{"compound": "HfSnO4", "space_group": "Cm", "method": "PET-OMat-S (machine-learned potential)", "volume per atom [Å3/atom]": 14.7}
{"compound": "TaVN₂", "space_group": "No. 44", "system": "uniaxial [010] strain of -1.5%", "method": "DFT-PBE", "volume per atom [Å3/atom]": 9.8}
{"compound": "anatase TiO₂", "space_group": "No. 141", "system": "uniaxial [001] strain of -2.4%", "observed": "unstrained TiO2 (I41/amd): volume 11.35 Å³/atom (298 K, diffraction)", "method": "PET-MAD-S 1.6 (machine-learned potential)", "volume per atom [Å3/atom]": 11.2}
{"compound": "ordered Sn₀.₁₂₅Ge₀.₈₇₅", "space_group": "No. 38", "method": "PET-MAD-S 1.6 (machine-learned potential)", "volume per atom [Å3/atom]": 24.6}
{"compound": "Zn₂SnSiO₆", "space_group": "No. 146", "system": "-1.2% isotropic strain within the (0001) plane", "method": "PET-MAD-S 1.6 (machine-learned potential)", "volume per atom [Å3/atom]": 10.0}
{"compound": "WCr₇", "space_group": "No. 10", "method": "PET-OMat-S (machine-learned potential)", "volume per atom [Å3/atom]": 12.3}
{"compound": "Th₅Sb₃", "space_group": "No. 193", "system": "at p = 2 GPa", "method": "DFT-PBEsol", "volume per atom [Å3/atom]": 28.8}
{"compound": "RuGe", "space_group": "No. 221", "system": "uniaxial [001] strain of +1.2%", "method": "DFT-PBEsol", "volume per atom [Å3/atom]": 13.6}
{"compound": "Zr2Al3C4", "space_group": "P63/mmc", "system": "+2% uniaxial strain along [11-20]", "method": "MACE-MPA-0 (machine-learned potential)", "volume per atom [Å3/atom]": 12.2}
{"compound": "GaB₃N₂P₂", "space_group": "No. 25", "method": "rVV10", "volume per atom [Å3/atom]": 14.1}
{"compound": "CdI2-type PtO₂", "system": "+3.6% isotropic strain within the (0001) plane", "method": "DFT (LDA)", "volume per atom [Å3/atom]": 11.0}
{"compound": "La₂GaAlO₆", "space_group": "No. 123", "method": "MACE-MPA-0 (machine-learned potential)", "volume per atom [Å3/atom]": 11.5}
{"compound": "Ti₃Pd₄NiSi₈", "space_group": "No. 6", "method": "PET-OMat-S (machine-learned potential)", "volume per atom [Å3/atom]": 14.6}
{"compound": "rock-salt CsCl", "space_group": "No. 225", "observed": "volume 43.24 Å³/atom (diffraction)", "method": "DFT-PBEsol", "volume per atom [Å3/atom]": 40.9}
{"compound": "rock-salt BaS", "observed": "volume 32.58 Å³/atom (diffraction)", "method": "SevenNet-0 (machine-learned potential)", "volume per atom [Å3/atom]": 33.7}
{"compound": "CaRu2ZrO6", "space_group": "R32", "system": "at 5 GPa", "method": "DFT (LDA)", "remark": "doubtful", "volume per atom [Å3/atom]": 10.3}
{"compound": "GaAl2As3", "space_group": "Imm2", "system": "at 6 GPa", "method": "DFT (LDA)", "volume per atom [Å3/atom]": 20.9}
{"compound": "RuB4", "space_group": "Pnnm", "system": "+2.4% uniaxial strain along [100]", "method": "DFT-PBE", "volume per atom [Å3/atom]": 8.3}
{"compound": "ReSeO6", "space_group": "P6/mmm", "system": "at 1.5 GPa", "method": "DFT (LDA)", "volume per atom [Å3/atom]": 13.8}
{"compound": "NiFe", "space_group": "No. 166", "observed": "NiFe (P4/mmm): volume 11.49 Å³/atom (diffraction)", "method": "EAM (force field)", "volume per atom [Å3/atom]": 11.2}
{"compound": "MnFe2Co4Ni5", "space_group": "Pmmm", "system": "+2.4% uniaxial strain along [001]", "method": "DFT-PBEsol", "volume per atom [Å3/atom]": 10.6}
{"compound": "TaN", "space_group": "No. 194", "observed": "volume 9.89 Å³/atom (diffraction)", "method": "PET-OMat-S (machine-learned potential)", "volume per atom [Å3/atom]": 10.9}
{"compound": "Ag5AuIn2", "space_group": "C222", "method": "DFT-PBEsol", "volume per atom [Å3/atom]": 17.7}
{"compound": "RuCuAl₄", "space_group": "No. 11", "system": "uniaxial [001] strain of +3%", "method": "DFT-PBEsol", "volume per atom [Å3/atom]": 16.1}